First-principles data

| Compound | Symmetry | System | Functional | Result | experiment |
|---|---|---|---|---|---|
| Sr5CaRu3H18 | Imm2 | - | the RPA on a reaction (on r2SCAN's orbitals) | energy to give off H2 by the RPA 1.86 eV per molecule | - |
| Mg₂S₄Sn | I-42d | - | r2SCAN+rVV10 | bulk modulus 48 GPa | - |
| Al₂CO₅ | C2/c | - | r2SCAN+rVV10 | density 3.00 g/cm³; energy above competing phases 64 meV/atom; cohesive energy 6.24 eV/atom | - |
| KGaO₂ (potassium metagallate) | R3 | - | r²SCAN | volume 17.1 Å³ per atom | KGaO2 (Pbca): volume = 15.07 Å³/atom (diffraction) |
| CO2 | Pa-3 | - | r2SCAN+rVV10 | volume 13.5 Å³ per atom | volume = 14.82 Å³/atom (150 K, diffraction) |
| GeMnTi | P-62m | double counting: fixed, bands: r2scan, kelvin: 600 | r2SCAN+DMFT at 600 K with a fixed double counting, paramagnetic | paramagnet's gap by DMFT 0.0 eV; lasting local moment by DMFT 1.35 μB; instantaneous local moment by DMFT 2.38 μB | - |
| Ir2SiO7 | P2 | - | r2SCAN+rVV10 | density 7.63 g/cm³; energy above competing phases 74 meV/atom; cohesive energy 5.44 eV/atom; states at Fermi level 0.35 per eV per atom | - |
| ZrMo2O6 | P21/c | - | r²SCAN | calculated band gap 0.00 eV | - |
| BCr₂Ge | P6₃/mmc | - | r²SCAN | shear modulus 98 GPa; Young's modulus 243 GPa | - |
| AlBiRuTe₅ | P-3m1 | - | r2SCAN+rVV10 | volume 29.3 Å³ per atom | - |
| Fe₂VO₄ (vanadium ferrite) | Imma | - | r2SCAN+U | calculated band gap 0.58 eV | - |
| C₁₁Co₂NiTi₁₁ | P4/mmm | j: 0.75, double counting: fixed, bands: pbesol, kelvin: 600 | PBEsol+DMFT at 600 K with J = 0.75 eV and a fixed double counting, paramagnetic | paramagnet's gap by DMFT 0.0 eV; mass enhancement by DMFT 2.20; electronic heat capacity coefficient γ by DMFT, per formula unit 85.7 mJ/(mol K²); paramagnet's largest lasting local moment along one axis by DMFT 0.91 μB; largest instantaneous local moment along one axis by DMFT 1.57 μB | - |
| Co₄HfSbSn₂Ti₂ | Imm2 | double counting: fixed, bands: r2scan, kelvin: 600 | r2SCAN+DMFT at 600 K with a fixed double counting, paramagnetic | paramagnet's gap by DMFT 0.0 eV; paramagnet's largest lasting local moment along one axis by DMFT 0.67 μB; largest instantaneous local moment along one axis by DMFT 1.58 μB | - |
| AlNZn | Cmc2₁ | - | r²SCAN | net magnetic moment 0.00 μB per atom | - |
| Au₂O₃Sn₂ | P4/nmm | - | r2SCAN+rVV10 | net magnetic moment 0.00 μB per atom | - |
| Mg3BiAs2P | Pnma | - | r2SCAN+rVV10 | density 4.41 g/cm³; energy above competing phases 105 meV/atom; cohesive energy 3.00 eV/atom | - |
| HfZrSn2O6 | P21/m | - | r2SCAN+rVV10 | net magnetic moment 0.00 μB per atom | - |
| Cu₂Mn | Pbcm | - | r²SCAN | bulk modulus 126 GPa | - |
| Cu₃O₁₂WY₄ | P2₁2₁2 | - | r2SCAN+U | calculated least direct gap 1.81 eV | - |
| B₁₁PSi₂ | Cm | - | r²SCAN | density 2.54 g/cm³; energy above competing phases 5 meV/atom | - |
| Ca₆F₂O₇Sn₂ | P-3 | - | r²SCAN | net magnetic moment 0.00 μB per atom | - |
| CuPdTe₃ | R-3m | - | r2SCAN+rVV10 | net magnetic moment 0.00 μB per atom | - |
| Fe₆Ge₄Li (01-12) surface | R-3m | - | r²SCAN | work function 4.16 eV | - |
| MnO₅ScTh | C2/m | - | PET-OMat, harmonic, on a structure that the potential relaxed and DFT didn't | lowest optical phonon at Γ (negative if imaginary) by a learned potential 44 cm⁻¹; highest phonon at Γ without the LO shift by a learned potential 699 cm⁻¹; lowest phonon among the waves that double the cell (negative if imaginary) by a learned potential 19 cm⁻¹; most imaginary phonon (negative, or 0 if there is none) by a learned potential 0 cm⁻¹; top of the phonon spectrum by a learned potential 715 cm⁻¹; mean phonon frequency by a learned potential 330 cm⁻¹ | - |